Computed values

hcp gadolinium | HSEsol | net magnetic moment μ 7.88 Bohr magnetons per atom; vs experiment: saturation moment per atom 7.63 μB (0 K)
ZnBr2 (space group I41/acd) | r2SCAN0 | calculated band gap Eg 5.78 eV
β-Ag₈SnSe₆ | r2SCAN+D4 (remark: it relaxed far from the starting structure) | calculated lowest direct bandgap 0.41 eV; vs experiment: band gap 0.8 eV (powder, optical absorption)
CdI2-type cobalt(II) bromide | DFT (PBE) | calculated lowest direct bandgap 0.40 eV; vs experiment: CoBr2 (P-3m1): band gap 3.0 eV (film, 1 layer, scanning tunnelling spectroscopy)